First-principles data

[EAM (force field)] Fe3Ni2 (P4/mmm, tetragonal), (001) plane strained biaxially by -2% (remark: doubtful: it relaxed to a cell whose proportions differ from the given one's by over 8%): E_strained − E_unstrained = 3.305 meV/atom, mean in-plane stress (negative in compression) = -2.754 GPa
[PET-OMat-S (machine-learned potential)] FeCoB2 (P21/m, monoclinic), (001) plane strained biaxially by +0.8%: E_strained − E_unstrained = 1.450 meV/atom, mean in-plane stress (negative in compression) = 3.692 GPa
[HSE06@PBE] ZnTeO4 (P2/c, monoclinic): computed smallest valence-to-conduction band gap at the same k-point = 2.539 eV
[DFT-PBE] GeSiO4 (Cmmm, orthorhombic), (001) plane strained biaxially by -1.5% (remark: without LO-TO splitting): highest-frequency Γ mode without LO–TO splitting = 884 cm-1
[DFT-r2SCAN] CaTiN2 (P-6m2, hexagonal), cell parameters taken from SrTiN2 (remark: doubtful: the gap is so narrow that the bands may be crossed or inverted): computed smallest valence-to-conduction band gap at the same k-point = 0.648 eV
[revPBE] MgVPCl (P4/mmm), on the lattice of MgVPBr: net spin moment = 0.00 μ_B/atom
[DFT-PBE] CsCl-type KI, (110) plane strained biaxially by +2.4% (remark: without LO-TO splitting): highest-frequency Γ mode without LO–TO splitting = 68 cm-1 [expt.: KI (Fm-3m): highest zone-centre phonon = 101 cm⁻¹ (film, far-infrared transmission)]
[DFT (LDA)] β-SnS: E − E(Pnma) = 5.67 meV/atom
[PET-OMat-S (machine-learned potential)] Ti3Ag (Pm-3n, cubic): ΔEf = 0.00 eV per atom
[PBE+U] Cu3FeNi2O6 (C2/m, monoclinic): ΔEf = -1.11 eV per atom
[DFT-PBEsol] TlCu4Se3 (P4/mmm, tetragonal), uniaxially strained by -3% along [001]: average strain perpendicular to the loading direction = 1.304 %
[MACE-MPA-0 (machine-learned potential)] InBN2 (P3m1, trigonal) (remark: without LO-TO splitting): highest-frequency Γ mode without LO–TO splitting = 1050 cm-1
[GLLB-SC] Ti2N2O (Cmc21, orthorhombic), (010) plane strained biaxially by +1.5% (remark: doubtful): directional harmonic mean hole mass ⟨1/mh*⟩⁻¹ = 2.369 m0
[MACE-MPA-0 (machine-learned potential)] La3Si2N3O4 (Immm, orthorhombic) (remark: without LO-TO splitting): highest-frequency Γ mode without LO–TO splitting = 902 cm-1
[DFT-PBE] MgH4O2Cl2 (C2/m), +3.38% shear strain between [001] and [010] (remark: without LO-TO splitting): highest-frequency Γ mode without LO–TO splitting = 3500 cm-1
[DFT-PBE] SnGe5N8 (R-3m, rhombohedral), uniaxially strained by +1% along [1-100]: average strain perpendicular to the loading direction = -0.200 %
[PBE+D3(BJ)] Hf3Zr2S5Te5 (P3m1, trigonal), (0001) plane strained biaxially by +0.5%: cell volume per atom = 25.3 A^3/atom
[vdW-DF-cx] MnCoPt6 (P4mm, tetragonal) (remark: doubtful: it includes the strain energy of another functional's geometry): ΔEf = -0.17 eV per atom
[PET-OMAD-S (machine-learned potential)] SnGe3HfSiAs8 (Pm, monoclinic): ΔEf = 0.12 eV per atom
[r2SCAN+D3(BJ)] WMo3S6Se2 (Pm, monoclinic), uniaxially strained by -0.5% along [010]: computed smallest valence-to-conduction band gap at the same k-point = 1.546 eV
[DFT-PBEsol] Ag3AuCu2Sn2 (Amm2, orthorhombic), (001) plane strained biaxially by -2.25% (remark: doubtful): E_strained − E_unstrained = 5.595 meV/atom
[rev-vdW-DF2] TaWSe4 (P-6m2), -0.75% uniaxial strain along [11-20]: N(E) within ~0.2 eV of EF = 0.419 states/eV per atom
[DFT-r2SCAN] LaTe2I2, 2D form, cell parameters taken from HfTe2I2: electron affinity (EA) = 5.04 eV
[MACE-MPA-0 (machine-learned potential)] LaAlTa2O8 (C2), +1% biaxial strain in the (100) plane: cell volume per atom = 13.8 A^3/atom